Crystal; Space group; System; lab value; Functional; Remark; Result
TaC; P3m1; -; TaC (Fm-3m): volume = 11.04 Å³/atom (diffraction); PET-MAD-S 1.6 (machine-learned potential); -; volume per atom 14.0 Å³/atom
ordered PTa₀.₅Nb₀.₅O₄; I4̄m2; -; -; MACE-MPA-0 (machine-learned potential); without LO-TO splitting; highest phonon wavenumber at q = 0 (without LO–TO splitting) 967 1/cm
Y₂ScAlO₆; P4/mmm; -; -; PW91; -; hole effective mass (harmonic mean over directions) 0.845 m0
CsSrI₃; Pm3̄m; -; -; GGA-PBE; -; electron effective mass m* 0.34 m0
GdYBr₆; -; 2D slab, both in-plane lattice constants changed by +0.5%; -; GGA-PBE; -; "mean nearest-neighbour distance 2.822 Å; thickness between the outermost atoms 3.239 Å; d_min(Br–first shell) 2.818 Å; longest Br–X distance (X = first-shell neighbor) 2.850 Å"
ZrSn₃S₈; -; 2D slab; -; LDA; -; hole effective mass (harmonic mean over directions) 0.354 m0
BiI; F4̄3m; -; -; PW91; -; "DOS within ~0.2 eV of EF 1.223 states/eV per atom; ⟨vF⟩ 3.591 10⁵ m/s"
SnZnO₂; P4mm; under 1.5 GPa; -; PBE+D3(BJ); doubtful; hole effective mass (harmonic mean over directions) 0.653 m0
ordered Hf₀.₈Zr₀.₂N; I4/mmm; -; -; revTPSS; -; DOS within ~0.2 eV of EF 0.306 states/eV per atom
BiTaS₄; Cmmm; -; -; MACE-MPA-0 (machine-learned potential); -; volume per atom 24.7 Å³/atom
RePt₃S₆Se₂; P2/m; -; -; r²SCAN+rVV10; doubtful: it includes the strain energy of another functional's geometry; enthalpy of formation -0.40 eV per atom
Zn₂HfSnO₆; R3; [0001]–[112̄0] shear strain: +3%; -; GGA-PBE; -; "mean nearest-neighbour distance 2.003 Å; d_min(Sn–first shell) 2.064 Å; longest Sn–X distance (X = first-shell neighbor) 2.133 Å"
Cs₃MnBr₅; I4/mcm; -; -; r²SCAN; -; largest local spin magnetic moment μ_spin 4.435 Bohr magnetons
AgBSi; P63/mmc; -; -; rev-vdW-DF2; -; DOS within ~0.2 eV of EF 0.144 states/eV per atom
CrPtS₄; P2/m; under biaxial strain of +2% in the (100) plane; -; HSE; -; theoretical electronic band gap 0.00 eV
LuNiP; F-43m; -; -; r²SCAN; -; enthalpy of formation -1.04 eV per atom
cubic WO₃; -; +2% [001] uniaxial strain; unstrained WO3 (P21/c): smallest direct gap = 3.5 eV (direct optical gap, photoelectrochemical); GLLB-SC; -; theoretical minimum direct band gap 2.914 eV
GaNbTe₄; P2/m; -; -; r²SCAN+D3(BJ); doubtful: it includes the strain energy of another functional's geometry; enthalpy of formation -0.26 eV per atom
ordered Ta₀.₅Nb₀.₅C; Cm; -; -; r²SCAN; -; DOS within ~0.4 eV of EF 0.311 states/eV per atom
ordered Hg₀.₇₅Zn₀.₂₅Te; P4̄m2; under biaxial strain of +2.4% in the (001) plane; -; PET-OMAD-S (machine-learned potential); -; minimum optical phonon frequency ω_min at the Γ point (imaginary modes negative) 11.35 1/cm
Pb₆SeS₅; C2/m; under biaxial strain of +1.5% in the (010) plane; -; GGA-PBEsol; doubtful: the gap is so narrow that the bands may be inverted; hole effective mass (harmonic mean over directions) 0.136 m0
LiCdAsO₄; I4̄; -; -; GGA-PBE; doubtful; hole effective mass (harmonic mean over directions) 4.000 m0
GeTiSe₄; Cmmm; -; -; rSCAN; doubtful: it includes the strain energy of another functional's geometry; enthalpy of formation -0.54 eV per atom
CdFeO₂; P4/mmm; under 1.5 GPa; -; PW91+U; -; magnetization M 0.99 μB per atom